LiBO₂ [Pna2₁], start: r²SCAN | G0W0 from r2SCAN | lowest direct r2SCAN+G0W0 bandgap: 11.99 eV | energy of the minimum direct gap above Eg in r²SCAN-based G₀W₀: 0.40 eV; vs experiment: LiBO2 (P21/c): optical gap 7.56 eV (vacuum-UV transmission cutoff)
SrBe₃O₄ [P-62c] | G0W0 from r2SCAN | lowest direct r2SCAN+G0W0 bandgap: 6.78 eV | energy of the minimum direct gap above Eg in r²SCAN-based G₀W₀: 0.00 eV
BaSrOI₂ [Ima2], start: r²SCAN | G0W0 from r2SCAN | lowest direct r2SCAN+G0W0 bandgap: 5.19 eV | energy of the minimum direct gap above Eg in r²SCAN-based G₀W₀: 0.25 eV
ordered ZnTe₀.₂₅S₀.₇₅ [I-42m], start: r²SCAN | G0W0 from r2SCAN | lowest direct r2SCAN+G0W0 bandgap: 3.08 eV | energy of the minimum direct gap above Eg in r²SCAN-based G₀W₀: 0.00 eV
MgIn₂Se₄ [C2/m], start: r²SCAN | G0W0 from r2SCAN | lowest direct r2SCAN+G0W0 bandgap: 2.53 eV | energy of the minimum direct gap above Eg in r²SCAN-based G₀W₀: 0.15 eV
AgReO4 [I41/a], start: r²SCAN | G0W0 from r2SCAN | lowest direct r2SCAN+G0W0 bandgap: 4.24 eV | energy of the minimum direct gap above Eg in r²SCAN-based G₀W₀: 0.14 eV
InSCl [P2₁/m] | G0W0 from r2SCAN | lowest direct r2SCAN+G0W0 bandgap: 3.58 eV | energy of the minimum direct gap above Eg in r²SCAN-based G₀W₀: 0.07 eV
1T-ZrS₂, start: r²SCAN | G0W0 from r2SCAN | lowest direct r2SCAN+G0W0 bandgap: 2.62 eV | energy of the minimum direct gap above Eg in r²SCAN-based G₀W₀: 0.67 eV
BeSiF₆ [Fm-3m], start: r²SCAN | G0W0 from r2SCAN | lowest direct r2SCAN+G0W0 bandgap: 13.67 eV | energy of the minimum direct gap above Eg in r²SCAN-based G₀W₀: 0.00 eV
KLiMgSe₂ [I-4m2] | G0W0 from r2SCAN | lowest direct r2SCAN+G0W0 bandgap: 4.65 eV | energy of the minimum direct gap above Eg in r²SCAN-based G₀W₀: 0.21 eV
KPdS₂ [C2/m], start: r²SCAN | G0W0 from r2SCAN | lowest direct r2SCAN+G0W0 bandgap: 2.55 eV | energy of the minimum direct gap above Eg in r²SCAN-based G₀W₀: 0.40 eV
BaBeSiO₄ [P6₃], start: r²SCAN | G0W0 from r2SCAN | lowest direct r2SCAN+G0W0 bandgap: 7.60 eV | energy of the minimum direct gap above Eg in r²SCAN-based G₀W₀: 0.14 eV
Rb2TeSe4 [C2/m], start: r²SCAN | G0W0 from r2SCAN | lowest direct r2SCAN+G0W0 bandgap: 2.09 eV | energy of the minimum direct gap above Eg in r²SCAN-based G₀W₀: 0.12 eV
Ba₂MgMoO₆ [P-3m1], start: r²SCAN | G0W0 from r2SCAN | lowest direct r2SCAN+G0W0 bandgap: 3.98 eV | energy of the minimum direct gap above Eg in r²SCAN-based G₀W₀: 0.01 eV; vs experiment: Ba2MgMoO6 (Fm-3m): band gap 2.7 eV (powder, diffuse reflectance)
spinel Y₂CdSe₄ [Fd-3m] | G0W0 from r2SCAN | lowest direct r2SCAN+G0W0 bandgap: 2.02 eV | energy of the minimum direct gap above Eg in r²SCAN-based G₀W₀: 0.00 eV
Tl₂Au₄Se₃ [Pmmn], start: r²SCAN | G0W0 from r2SCAN | lowest direct r2SCAN+G0W0 bandgap: 1.70 eV | energy of the minimum direct gap above Eg in r²SCAN-based G₀W₀: 0.03 eV